DFT results

Formula & Space group & Theory & Cell volume per atom [A^3/atom] & lab value \\
\hline
C6H22N4O16P4Zn4 & P-1 & r²SCAN+rVV10 & 8.6 & volume = 8.89 Å³/atom (293 K, diffraction) \\
Bi2Pd(SeO3)4 & P21/c & r2SCAN & 15.8 & - \\
Cs2U4Nb4O23 & Cm, monoclinic & r2SCAN & 17.3 & - \\
SrCoGa4 & Pmma & r2SCAN & 18.4 & - \\
Hf2FeGe2 & C2/m, monoclinic & r2SCAN & 16.7 & - \\
C9H9CrNO7 & Cc & r²SCAN+rVV10 & 10.7 & - \\
Sr4Bi2Sb & I-42d, tetragonal & r²SCAN+rVV10 & 36.2 & - \\
V7C3 & Pnma & r2SCAN & 10.3 & - \\
MgCuAl4 & Cmcm, orthorhombic & r2SCAN & 16.7 & - \\
C16H18CdN12O2S2 & P-1 & r²SCAN+rVV10 & 10.4 & - \\
InOsO4 & P21/c, monoclinic & r2SCAN & 11.8 & - \\
Na3PaNp2Te6 & C2/m, monoclinic & r²SCAN+rVV10 & 32.3 & - \\
Ca2Pd5Zn4 & Fmmm, orthorhombic & r2SCAN & 18.6 & - \\
Y2Ti2O5Te2 & I4/mmm, tetragonal & r²SCAN+rVV10 & 17.9 & - \\
Ni5SiBi & P4/mmm & r2SCAN & 12.9 & - \\
YNi4In & Cmmm & r2SCAN & 15.0 & - \\
PdCu2Au & Fm-3m & r2SCAN & 13.8 & - \\
Pr3TiSb5 & P63/mcm, hexagonal & r²SCAN+rVV10 & 27.0 & volume = 26.33 Å³/atom (295 K, diffraction) \\
LiTlCdO3 & P21/m & r2SCAN & 12.4 & - \\
ThCN & C2/m & r2SCAN & 17.0 & - \\
K3Tl3SrI8 & R-3m & r²SCAN+rVV10 & 45.1 & - \\
Ti2NbGa & Cmcm & r2SCAN & 16.4 & - \\
Ti3Fe2Pd2As4 & Pm, monoclinic & r2SCAN & 16.0 & - \\
MnRh6Pt & P4/mmm, tetragonal & r2SCAN & 13.9 & - \\